DFT results

formula	space group	system	theory	remark	result	measured
PtRb$_2$	Fm-3m, cubic	on the lattice of K2Pt	PBE0	-	theoretical smallest direct gap 2.985 eV	-
Zn$_3$CdSe$_3$Te	P3m1, trigonal	-	B1WC	-	theoretical smallest direct gap 0.671 eV	-
CuRbS	I4/mmm, tetragonal	started as I4/mmm	r2SCAN+D4	-	theoretical smallest direct gap 2.001 eV	-
SrBa$_2$SeO$_6$	R-3, rhombohedral	on the lattice of Ba2SrTeO6	HSE06	-	theoretical smallest direct gap 3.897 eV	-
Au$_2$BrI	P-42$_1$m, tetragonal	at 0.5 GPa	DSH	-	theoretical smallest direct gap 2.978 eV	-
Zn$_2$HgCdS$_4$	R3m, rhombohedral	-4.5% uniaxial strain along [11-20], other dimensions held	r2SCAN	-	theoretical smallest direct gap 0.994 eV	-
InLiSSe	I2$_1$2$_1$2$_1$, orthorhombic	+1.5% uniaxial strain along [100]	HISS	-	theoretical smallest direct gap 3.316 eV	-
Bi$_2$BaO$_4$	R-3m, rhombohedral	-	HSE12	-	theoretical smallest direct gap 3.402 eV	-
rhombohedral Ca3SiO5	R3m	-1.2% biaxial strain in the (10-10) plane	TASK	-	theoretical smallest direct gap 5.530 eV	-
Mg2Cd2ZnSe5	Imm2	-	LDA	-	theoretical smallest direct gap 1.122 eV	-
LaGeN$_2$F	Cmcm, orthorhombic	-1.6% uniaxial strain along [100]	HSE06	-	theoretical smallest direct gap 2.636 eV; energy relative to the unstrained cell 1.582 meV/atom; uniaxial stress, positive in tension -2.013 GPa	-
In$_4$SeS$_3$	Cm, monoclinic	-	M06-SX	-	theoretical smallest direct gap 1.662 eV	-
Sn$_3$SeS$_5$	R3, rhombohedral	-2.25% uniaxial strain along [11-20]	GW (G0W0 from r2SCAN)	-	theoretical smallest direct gap 2.350 eV	-
monoclinic barium bismuthate	C2/m, monoclinic	+2% biaxial strain in the (001) plane	HSE06	-	theoretical smallest direct gap 1.800 eV	-
CaMgSbI	R-3m	-	r2SCAN+rVV10	-	theoretical smallest direct gap 2.569 eV	-
Sr$_2$TeBr$_2$	R-3m, rhombohedral	+0.75% uniaxial strain along [0001]	LDA	-	theoretical smallest direct gap 3.005 eV	-
In$_2$ZnTe$_2$Se$_2$	C2, monoclinic	-	HSE06	-	theoretical smallest direct gap 1.494 eV	-
ThCdNAs	R-3m	-	revPBE0+SOC	-	theoretical smallest direct gap 1.768 eV; shear modulus (Hill average) 49.48 GPa; Young's modulus (Hill average) 125.2 GPa; elastic constant C11 158.5 GPa; elastic constant C12 67.03 GPa; elastic constant C13 51.49 GPa	-
Mg$_4$Rb$_2$KCsP$_4$	I4mm, tetragonal	+2% biaxial strain in the (100) plane, other dimensions held	evGW@r2SCAN	-	theoretical smallest direct gap 2.725 eV	-
Ba$_2$GeSe$_4$	P2$_1$/m, monoclinic	-	HSE06	-	theoretical smallest direct gap 2.425 eV	-
spinel Sc$_2$ZnO$_4$	-	-	r2SCAN	-	theoretical smallest direct gap 3.662 eV	-
strontium aluminum niobate (Sr$_2$AlNbO$_6$)	I4/m, tetragonal	-	BEEF-vdW	doubtful	theoretical smallest direct gap 3.029 eV	-
zinc antimony nitride (Zn$_2$SbN$_3$)	Cmc2$_1$, orthorhombic	on the lattice of Zn2PN3	M08-HX	-	theoretical smallest direct gap 5.559 eV	Zn2SbN3 (alloy, P63mc): band gap 1.55 eV (film, 4.25 K, near-band-edge photoluminescence)
digallium pentatelluride (Ga$_2$Te$_5$)	I4/m, tetragonal	+2.4% biaxial strain in the (001) plane, other dimensions held	DD-PBE0	-	theoretical smallest direct gap 1.617 eV	Ga2Te5 (I4/m): smallest direct gap 1.36 eV (film, optical absorption corrected for scattering)
ZnHgCdS$_3$	P3m1, trigonal	-	M08-HX	-	theoretical smallest direct gap 3.835 eV	-
NaClF6	R-3	-	PBE0-1/3	-	theoretical smallest direct gap 5.724 eV	-
Mg3ZnO4	P-6m2	at 3 GPa	HSE06	-	theoretical smallest direct gap 4.631 eV	-
Mg$_3$GeSe$_4$	I-42m, tetragonal	on the lattice of Mg3SnSe4	HISS	-	theoretical smallest direct gap 2.775 eV	-
RhNa$_2$CsCl$_6$	R-3, rhombohedral	at 4 GPa	PBEsol	-	theoretical smallest direct gap 2.021 eV	-
GaAgPH	P3m1, trigonal	on the lattice of KGaPH	r2SCAN	-	theoretical smallest direct gap 1.088 eV	-
GeSiO$_4$	I4$_1$md, tetragonal	-	PBE0	-	theoretical smallest direct gap 6.008 eV	-
Al$_4$N$_3$P	P-43m, cubic	at 8 GPa	AK13	-	theoretical smallest direct gap 0.385 eV	-